Computed values

Ba3Te2S (P-3m1)
functional: hybrid DFT (HSE06)
electronic contribution to the dielectric constant: 5.02
refractive index: 2.24
optical birefringence: 0.009
reflectivity below the band gap: 0.146
electronic polarisability: 32.3 Å³ per formula unit

Cu₆TaVTe₈ (No. 115)
functional: hybrid DFT (HSE06)
electronic contribution to the dielectric constant: 8.60
refractive index: 2.93
optical birefringence: 0.003
reflectivity below the band gap: 0.241
electronic polarisability: 69.3 Å³ per formula unit

Ba₂CaCu₂ZnO₆ (No. 123)
functional: r2SCAN and HSE06
electronic contribution to the dielectric constant: 4.21
ionic dielectric constant ε_ion: 7.05
refractive index: 2.05
optical birefringence: 0.138
reflectivity below the band gap: 0.119
electronic polarisability: 22.9 Å³ per formula unit

NaHSO4·H2O (Cc)
functional: hybrid DFT (HSE06)
electronic contribution to the dielectric constant: 2.10
refractive index: 1.45
optical birefringence: 0.045
reflectivity below the band gap: 0.034
electronic polarisability: 6.82 Å³ per formula unit
experiment: refractive index 1.43 (at 589 nm, least principal value)